DFT results

1. Hf3TiN4 [Pmmm]: DFT (r2SCAN) room-temperature resistivity 23.4 μΩ cm
2. TaWN [P31m], in the unit cell of TaNbN: DFT (r2SCAN) room-temperature resistivity 73.0 μΩ cm
3. Ca2AgAu [Amm2]: DFT (r2SCAN) room-temperature resistivity 14.4 μΩ cm
4. RuCu3 [Cmmm]: DFT-PBEsol room-temperature resistivity 6.3 μΩ cm
5. MgSc2Zr [P4/mmm]: DFT (r2SCAN) room-temperature resistivity 56.1 μΩ cm
6. CoCuAl2 [Cmme]: DFT-PBEsol (remark: doubtful) room-temperature resistivity 17.3 μΩ cm
7. Ti3W2Zn [Cmmm]: DFT-PBEsol room-temperature resistivity 27.5 μΩ cm
8. AgAlTe2 [R-3m]: DFT-PBEsol room-temperature resistivity 59.8 μΩ cm
9. V2Al [Cmcm]: DFT-PBEsol room-temperature resistivity 57.0 μΩ cm
10. Si3C [P-4m2], (001) biaxial strain, ε = -0.8%: DFT-PBEsol room-temperature resistivity 61.5 μΩ cm
11. Cr3Si-type Nb3Sb, (110) biaxial strain, ε_∥ = +2.4%, ε_⊥ = 0: DFT-PBEsol room-temperature resistivity 74.2 μΩ cm; vs experimental value: unstrained Nb3Sb (Pm-3n): resistivity 70 μΩ cm (single crystal, 295 K, spot-welded leads)
12. beta-Sn: DFT (r2SCAN) room-temperature resistivity 10.9 μΩ cm; vs experimental value: resistivity 11 μΩ cm (body-centered tetragonal, 293 K)
13. TiRuRhIn [F-43m]: DFT (r2SCAN) (remark: doubtful) room-temperature resistivity 20.0 μΩ cm
14. RhCu3 [P-6m2]: DFT-PBEsol room-temperature resistivity 7.9 μΩ cm
15. Ru4RhPt [P-6m2]: DFT-PBEsol room-temperature resistivity 11.4 μΩ cm
16. Sr2AlIn3 [Cm]: DFT-PBEsol room-temperature resistivity 37.3 μΩ cm
17. TiNbPd4 [Pmmm]: DFT-PBEsol room-temperature resistivity 17.0 μΩ cm
18. V4InGeN2 [P-6m2]: DFT-PBEsol room-temperature resistivity 44.1 μΩ cm
19. TaW3Mo4 [Pmm2]: DFT-PBEsol room-temperature resistivity 18.8 μΩ cm
20. TaPd [P4/mmm]: DFT-PBEsol room-temperature resistivity 13.2 μΩ cm
21. PtPd3Ge2Si2 [Amm2]: DFT-PBEsol room-temperature resistivity 11.6 μΩ cm
22. CaPdN [P4/mmm]: DFT-PBEsol room-temperature resistivity 6.3 μΩ cm
23. MnP-type NiSi [Pnma], -3% uniaxial strain along [001]: DFT-PBEsol room-temperature resistivity 8.2 μΩ cm; vs experimental value: unstrained NiSi (Pnma): resistivity 10.5 μΩ cm (298 K)
24. Sr2PtGe [Amm2]: DFT (r2SCAN) room-temperature resistivity 64.0 μΩ cm
25. CoNi2InSb [P3m1]: DFT-PBEsol room-temperature resistivity 16.1 μΩ cm
26. Sc4NiCu3 [P4/mmm]: DFT-PBEsol room-temperature resistivity 20.9 μΩ cm
27. Au [Fm-3m], (111) biaxial strain, ε = -1.5%: DFT-PBEsol room-temperature resistivity 2.3 μΩ cm; vs experimental value: unstrained Au (Fm-3m): resistivity 2.4 μΩ cm (300 K)
28. Hf2O [P-3m1], on the lattice of Ti2O: DFT (r2SCAN) room-temperature resistivity 13.0 μΩ cm
29. HfZrInAl [P4mm], in the unit cell of HfTiInAl: DFT-PBEsol room-temperature resistivity 18.1 μΩ cm
30. Sc3ZrSb2 [P-4m2]: DFT (r2SCAN) room-temperature resistivity 48.5 μΩ cm
31. TaNbPt [Fmmm], in the unit cell of TaNbCo: DFT-PBEsol room-temperature resistivity 45.7 μΩ cm
32. Sc4As3S [Cmmm]: DFT (r2SCAN) room-temperature resistivity 16.7 μΩ cm